Simulation summary

We ran DFT-HSE06 on B2 LuIr in Pm-3m and found that its unit cell dimension a is 3.343 Å. Measurements on it find a = 3.332 Å (CsCl type). When Bi2Mo2O9 in #14 is calculated with r2SCAN0, the unit cell dimension a is 11.847 Å, the b-axis lattice constant is 10.783 Å, the lattice constant c is 16.809 Å and the unit cell parameter beta is 134.66 °. We ran r2SCAN-L on chromium(III) chloride in #12 and found that its unit cell dimension a is 5.995 Å, its b-axis lattice constant is 10.388 Å, its lattice constant c is 6.244 Å and its unit cell parameter beta is 108.04 °. Measurements on it find a = 5.96, b = 10.319, c = 6.116 Å (monoclinic, powder, 293 K, neutron diffraction, on the paper's own axes). We ran vdW-DF2 on BaV2O5(SeO3) in #62 and found that its unit cell dimension a is 14.244 Å, its b-axis lattice constant is 5.512 Å and its lattice constant c is 9.293 Å. When it is measured, a = 13.929, b = 5.379, c = 8.985 Å (296 K, diffraction, on the paper's own axes). When α-diplatinum silicide is calculated with BLYP, the unit cell dimension a is 4.020 Å and the lattice constant c is 6.177 Å. Experiment gives it a = 3.933, c = 5.91 Å (α, ZrH2 type, at 34 at.% Si). We ran revPBE+D3 on cubic sodium chlorate and found that its unit cell dimension a is 6.629 Å. Experiment gives it a = 6.576 Å (295 K). We ran DFT-r2SCAN on empressite (AgTe) and found that its unit cell dimension a is 20.074 Å, its b-axis lattice constant is 8.988 Å and its lattice constant c is 4.759 Å. In the lab, it shows a = 20.1, b = 8.882, c = 4.614 Å (diffraction, on the paper's own axes). When Pd3Pb in Pm-3m is calculated with SCAN, the unit cell dimension a is 4.058 Å. In experiments on it, a = 4.024 Å (cubic (fcc)). We ran vdW-DF3-opt2 on LuPd3 in #221 and found that its unit cell dimension a is 4.048 Å. As measured, it has a = 4.029 Å (diffraction). When skutterudite cobalt triphosphide is calculated with DFT-r2SCAN, the unit cell dimension a is 7.690 Å. In experiments on CoP3 (Im-3), a = 7.706 Å (skutterudite). We ran DFT-PBEsol on ZnSb2O6 in P42/mnm and found that its unit cell dimension a is 4.692 Å and its lattice constant c is 9.330 Å. In the lab, it shows a = 4.67, c = 9.24 Å (ordoñezite). When antimony selenoiodide in #62 is calculated with r2SCAN+D3, the unit cell dimension a is 8.859 Å, the b-axis lattice constant is 4.140 Å and the lattice constant c is 10.525 Å. Experiment gives it a = 8.708, b = 4.131, c = 10.422 Å (on the paper's own axes).